Calculated properties

With transition-state theory on rev-vdW-DF2//r2SCAN+rVV10, we obtain for isopropoxodimethylaluminium adsorbed on a full inhibitor layer of (dimethylamino)trimethylsilane (bound by SiMe3(NMe2) + H* → SiC3H9* + C2H7N; 2.7 per nm²) on a-Al₂O₃ (7.2 OH/nm²) (1.11 nm² cell, gas at 10 Pa) (remark: not checked against measurements; one patch of a glass that a learned potential made; the slab has a lower form; with estimated vibrations) a log10 of the equilibrium fractional coverage by the intact molecule, ignoring reactions (250 °C) of -9.5. With LAK on r2SCAN geometries, we obtain for an O atom (bonded to 1 In and 2 Ga; 3.89 Å from the defect) at interstitial H (charge +1; as a hydroxyl; nearest metals Zn at 2.3 Å, Ga at 2.4 Å, Zn at 2.8 Å, In at 3.0 Å and Ga at 3.1 Å) in amorphous InGaZnO₄ (a-InGaZnO₄) (remark: such values missed their lab check; a learned potential made the glass; the structure isn't a minimum in HSE06; includes a lasting rearrangement of the glass) a quadrupole coupling C_Q of ¹⁷O of 5.69 MHz. Calculations on the reaction Si-Si + H2 → Si-H + H-Si of one molecule with one Si-Si bond in amorphous H₁₂Si₁₀₈ (a-Si:H, 10 at.% H) (at one 2.44 Å bond picked as typical, with the attacked Si bonded to 4 Si, and the leaving Si to 4 Si at angles of 99°, 107° and 132° to the bond, with the molecule beside it, before it reacts) with r2SCAN+rVV10 (remark: a learned potential made the glass) yield a distance from the attacked Si to the leaving Si of 2.43 Å, a distance from the attacked Si to the molecule's attacking H of 3.06 Å, a distance from the molecule's attacking H to the transferred H of 0.76 Å and a distance from the leaving Si to the transferred H of 5.62 Å. With LDA, we obtain for Gd-doped wurtzite AlN with Gd on 33.3% of cation sites ((0001) film at +3% biaxial strain, one quasi-random Al32Gd16N48 cell, uniform polarization reversal through the layered hexagonal structure) (remark: not checked against measurements) a switching barrier of 207.2 meV per formula unit and an energy of the reversed state relative to the start, with the dopants left in place of 1.4 meV per formula unit. With PBEsol, we obtain for the Si-terminated fluorite NiSi2(111) / 7 atomic planes of Ta-terminated rock-salt TaN(111) / Si-terminated fluorite NiSi2(111) junction (listed from the bottom up, matched at 3:4:3 surface cells, strained by up to 3%, each crystal's close-packed rows turned from the last one's by 30° then 30°, the two leads aligned) (remark: the same calculation in r2SCAN missed its lab check; an idealized interface) a work of adhesion (between the TaN and the upper NiSi2) of 3.60 J/m². Calculations on the etch step *Zr + *OH + HBr(g) → *Zr-Br + H2O(g) (HBr turning OH into H2O) on monoclinic ZrO₂(1̄11), hydroxylated, with 4.5 bridging OH groups per square nanometre (1.33 nm² cell) with r2SCAN+rVV10 yield a zero-point correction to the reaction energy (from the separated reactants to the separated products) of 0.05 eV. With r2SCAN on HSE06 geometries, we obtain for the complex formed by a Si monovacancy and a substitutional P impurity at the Si site (V(Si)–P(Si)) in 4H-silicon carbide (space group #186) (4H polytype, charge -2, spin 1/2, on the hexagonal site of Si and the quasi-cubic site of Si, about C1 symmetry, nucleus: C with 4 Si at 1.87 to 1.91 Å, 2.93 Å from the atom with the most spin) a net spin on the atom (in its Voronoi cell) of 0.031 electrons. Calculations on an O atom (bonded to 1 In and 3 Zn; 3.47 Å from the defect) at interstitial H (charge +1; as a hydroxyl; nearest metals Zn at 2.4 Å, Zn at 2.6 Å, Zn at 2.6 Å, Zn at 2.6 Å and Zn at 2.7 Å) in amorphous indium zinc oxide with an atomic In:Zn ratio of 1:2 with r²SCAN (remark: such values missed their lab check; a learned potential made the glass; the structure isn't a minimum in HSE06) yield a quadrupole coupling C_Q of ¹⁷O of -1.27 MHz and a field-gradient asymmetry η of 0.42. Calculations on the reaction MoO2Cl2 → MoO2Cl* + Cl* at a full inhibitor layer of hexamethyldisilazane (bound by SiMe3(NHSiMe3) → SiC3H10N* + SiC3H9*; 1.3 per nm²) on bare Mo(110) (1.54 nm² cell, gas at 10 Pa) with transition-state theory on r2SCAN+rVV10 (remark: not checked against measurements; an unconfirmed saddle; the inhibitors move aside, over an unknown barrier; with estimated vibrations) yield a log10 of the reverse rate constant in s⁻¹ (400 °C) of 10.5 and a log10 of the reaction probability per collision (400 °C) of 0.0. With r2SCAN on r2SCAN+rVV10 geometries, we obtain for a surface Si atom (bonded to 4 O; 1.0 Å below the surface's top heavy atom; one of 7 alike) of α-quartz SiO2(0001) with 9.7 geminal silanols per nm² a Bader charge of Si (ground state) of 3.22 e and a Bader charge of Si (with the core hole, counting its charge) of 3.48 e. Calculations on an O atom (bonded to 1 In and 2 Zn; 3.93 Å from the defect) at an O vacancy holding two H (charge 0; as two H on metals; the missing O was bonded to 4 In; nearest metals In at 1.9 Å, In at 2.2 Å, In at 2.4 Å, In at 2.4 Å and Ga at 3.4 Å) in amorphous phase of In-Ga-Zn-O with 3:1:2 cation stoichiometry with r²SCAN (remark: such values missed their lab check; a learned potential made the glass) yield a quadrupole coupling C_Q of ¹⁷O of 4.23 MHz and a field-gradient asymmetry η of 0.60. Calculations on gaseous ClOF⁺ (doublet, cation of: fluorooxochlorine) with ωB97X-D3(BJ) yield a harmonic wavenumber (mode 1 of 3 in ascending order) of 416 cm-1, a harmonic wavenumber (mode 2 of 3 in ascending order) of 856 cm-1 and a harmonic wavenumber (mode 3 of 3 in ascending order) of 1156 cm-1. Calculations on N on O's site next to a vacancy of Ga in beta-Ga2O3 (space group C2/m) (charge +3, at a 4-fold site of Ga and a 3-fold site of O, C1 but nearly Cs symmetry, local vibrational mode: the 2nd highest of 3) with r²SCAN (remark: its lab check passed, but had no case like this; the defect's name may not fit its relaxed structure) yield a harmonic wavenumber of 1011 cm-1 and a harmonic wavenumber (¹⁵N in place of ¹⁴N at the defect's N) of 987 cm-1. With r2SCAN ΔSCF, we obtain for an O atom (neighbours In at 2.03 Å (which has 5 O), In at 2.17 Å (5 O), In at 2.36 Å (7 O), In at 2.38 Å (5 O); 1.8 Å from the defect) at an O vacancy holding one H (charge -1; as H on metal; the missing O was bonded to 3 In and 1 Zn; nearest metals In at 1.7 Å, Zn at 2.1 Å, In at 2.5 Å, In at 2.6 Å and In at 3.4 Å) in amorphous phase of In-Ga-Zn-O with 5:1:3 cation stoichiometry (remark: not checked against measurements; a learned potential made the glass; it may ionize in a larger cell; metals trap two of the electrons, and in HSE06 such forms are almost never as stable as charge +1; without the cell's charged background, about 0.2 eV higher per unit of positive charge) a core-level O 1s binding-energy shift (relative to its element's mean in the defect-free film) of -0.88 eV. Calculations on H at an interstitial site in amorphous In-Ga oxide (In:Ga = 1:5 at. ratio) (mean over sites) with r²SCAN (remark: a learned potential made the glass; not checked against measurements; the RPA puts such levels lower in energy) yield a transition level below conduction band (+1/-1, counting only the hydride at -1) of -0.69 eV. With r²SCAN, we obtain for the peroxide state of self-trapped holes (charge +2) in amorphous In-Ga oxide with cation ratio In:Ga = 3:1 (on atoms within a few Å of an O site at the top of the valence band, originally bonded to In at 2.01 Å, In at 2.09 Å, In at 2.11 Å, Fermi level at the conduction band minimum, against the perfect film) (remark: a learned potential made the glass; not checked against measurements, and a related check on crystals missed; one site in one model) a formation energy (charge +2) of 2.16 eV. With transition-state theory on optB88-vdW//r2SCAN+rVV10 (no better than guessing on published processes), we obtain for the initial uptake of Mo(CO)6 after the inhibitor N,N-dimethylaniline (100 Pa; a full layer wherever it stays) on bare W(110) vs. amorphous Si₃N₄ (4.3 nm⁻² NH₂, 4.3 nm⁻² NH) (precursor at 10 Pa) (remark: r2SCAN+rVV10 missed its lab check on sticking probabilities; first steps on ideal surfaces, not a film's selectivity; one patch of a glass that a learned potential made; the slab has a lower form; this approach missed its lab check on selectivity; uptake on W(110) may be too low) a log10 of the uptake rate on W(110) over that on Si3N4 (150 °C) of 4.8, a log10 of the uptake rate on W(110) over that on Si3N4 (250 °C) of 3.4 and a log10 of the uptake rate on W(110) over that on Si3N4 (350 °C) of 2.5. Calculations on the HCOOH + F → HCOO + HF reaction with all species adsorbed on W(110) with harmonic transition-state theory on RPBE//rev-vdW-DF2 (remark: a lower minimum than the products' lies just after the saddle) yield a log10 of the backward rate constant in s⁻¹ (300 °C, per site at unit coverages) of 12.3. With HSE06, we obtain for complex of one oxygen vacancy and 2 hydrogen atoms near the a-Al₂O₃/a-InGaZn₄O₇ interface (5.2 Å into the amorphous Al2O3 from interface 1) (remark: one site in one model; a nearby site is lower; a lower state of another sort isn't counted; includes a wider rearrangement of the stack; a lower structure may be missing; the passivant doesn't stay bonded at the defect; an unsure charge correction; not checked against measurements) a binding energy (positive if bound) relative to 2 separate atoms of interstitial H 4.5 Å into the amorphous Al2O3 (Fermi level at the VBM of amorphous InGaZn4O7) of -1.40 eV and a binding energy (positive if bound) relative to 2 separate atoms of interstitial H 4.5 Å into the amorphous Al2O3 (Fermi level at mid-gap of amorphous InGaZn4O7) of -1.40 eV. Calculations on the reaction [C2H2O2]H* + RuO4 → [C2H2O2]ORuO2(OH)* at a full inhibitor layer of acetic acid (bound by AcOH + NH2* → C2H3O2* + NH3; 4.3 per nm²), less one molecule per cell, on a-Si₃N₄ with 4.3 NH₂/nm² and 4.3 NH/nm² (1.16 nm² cell) with optB88-vdW//r2SCAN+rVV10 (remark: not checked against measurements; its edge-sharing tetrahedra may be unusually reactive; one patch of a glass that a learned potential made; the slab has a lower form) yield a transition-state energy (relative to the separated reactants) of 0.62 eV, an activation barrier (from the adsorbed state) of 1.37 eV and a reaction energy (from the separated reactants to the adsorbed products) of -0.79 eV. Calculations on gaseous WCl5(OEt) with PBE0-D3(BJ) yield a shortest W-Cl distance (centre to ligand) of 2.292 Å, a longest W-Cl distance (centre to ligand) of 2.320 Å, a W-O distance (centre to ligand) of 1.810 Å, an intrinsic atomic orbital charge on the central W of 1.48 e and a Bader charge on the central W of 2.73 e. Calculations on the reaction Si-F + HCl → Si-Cl + HF of one molecule with one Si-F bond in fluorosilicate glass (SiOF) with 7% F (modelled as Si36F8O68) (at one 1.58 Å bond picked as typical, with the attacked Si bonded to F at 1.58, O at 1.60, O at 1.60 and O at 1.63 Å, and the leaving F to 1 Si) with r2SCAN on r2SCAN+rVV10 geometries (remark: barely checked against measurements; the glass is a bond-switching model; probably about 0.2 eV too low, to judge by coupled cluster on molecules) yield a transition-state energy (relative to the free gas and the empty glass) of 1.83 eV and an activation barrier (from the molecule's lowest state beside the bond) of 1.83 eV. With r2SCAN-D4//ωB97X-D3(BJ), we obtain for the gas-phase dissociative ionization e⁻ + Ga(NEtMe)3 → Ga(NEtMe)2⁺ + NEtMe + 2 e⁻ (remark: not checked against measurements) a thermochemical threshold energy at 0 K of 8.69 eV. With r2SCAN+rVV10, we obtain for GaAs(110) slab, initially bare, with Cl surface coverage of 3.0 atoms per square nanometre (1.35 nm² cell) (remark: a rebuilt layer, which a real surface needn't reach) a number of broken back bonds in the cell of 2. Calculations on a 5-atom Mo cluster on bare tetragonal W2N(001), of the β-Mo2N type (lowest form found, unreacted with the surface) with PBEsol (remark: the same calculation in r2SCAN+rVV10 missed its lab check; rests on an intact structure that is metastable against reacting with the surface; the surface is metastable, as it has a lower form) yield a binding energy per atom against isolated adatoms (positive if bound) of 0.73 eV, an energy to detach one atom as an isolated adatom of 0.79 eV, an energy per atom relative to the bulk metal of 1.15 eV, a binding energy per atom against free atoms (positive if bound) of 5.97 eV and an energy to split into adsorbed clusters of 3 and 2 atoms of 1.66 eV. With r2SCAN+rVV10, we obtain for Y-doped polar orthorhombic HfO₂ (Pca2₁) with Y on 6.25% of cation sites and charge-compensating vacancies on 1.56% of O sites ((111) film at +3% biaxial strain, one quasi-random Hf30Y2O63 cell) a volume per cation site of 34.61 Å³, a mean polar displacement of the anions from their fluorite sites of 0.223 Å and a mean in-plane stress (positive if tensile) of 8.5 GPa. With r2SCAN+rVV10, we obtain for initially bare MgO(100), after adsorbing 8.5 HF per nm² (1.41 nm² cell) (remark: a rebuilt layer, which a real surface needn't reach) a number of broken back bonds in the cell of 26. With PBE0-D3(BJ)/SMD//B3LYP-D4 with no outer waters and a literature proton hydration energy, we obtain for the formation of neutral [Pd(NO₃)(OH)(H₂O)₂] and H⁺ from the [Pd(NO₃)(H₂O)₃]⁺ cation in water (ligand, in any protonation state: nitrate) (remark: the same calculation in ωB97M-V/SMD missed its lab check; the method's mean absolute error on like measurements is 4.1 log units) a pKa at 25 °C of 2.0. With RPBE, we obtain for LaSn (space group Cmcm) (axes c < a < b) a lattice constant a of 4.871 Å, a lattice constant b of 12.134 Å and a lattice constant c of 4.500 Å. Measurements on it find a = 4.763, b = 11.911, c = 4.409 Å (single crystal, single-crystal X-ray diffraction, on the paper's own axes). With PBEsol on HSE06 geometries, we obtain for the complex formed by Ni in an interstitial position and Al on a lattice site (Niᵢ–Al(Si)) in diamond cubic silicon (charge 0, spin 1/2, about Cs symmetry, nucleus: Ni with 5 Si at 2.31 to 2.38 Å and 1 Al at 2.36 Å, part of the defect and with the most spin) (remark: transition-metal guests' couplings missed their lab check; much of the isotropic part may be the PAW potential's error; the orbital term is left out, and may be large) an isotropic ⁶¹Ni hyperfine coupling a of 22.1 MHz. With RPBE + a wind-force scattering model, we obtain for the jump of one host Si atom into a neighboring Si vacancy in ScSi (space group Cmcm) (2.43 Å jump with fractional vector 0, -0.16, -0.5) (remark: the same calculation in r2SCAN missed its lab check; not relaxed in its magnetic state; its sign is often wrong in transition metals) an electron-wind coefficient K, the wind's effective charge times the resistivity (negative if pushed along the electron flow) (current along the jump) of 134 μΩ cm. Calculations on an isolated slab with 6 metal-atom layers built from bulk ferroelectric Pca21 HfO₂ in the (001) orientation (polar axis c, 1×2 cell, with 2 × (OH⁻ added on the positive face and H⁺ added on the negative face), doped with 1 Y for Hf and 1 interstitial H per 52 Å² cell, dopants in the outermost cation layer at the polarization's positive face) with LDA on r2SCAN+rVV10 geometries (remark: not checked against measurements) yield a solution energy (taking up bixbyite Y2O3 and H2O and giving off monoclinic HfO2) of -1.441 eV per Y.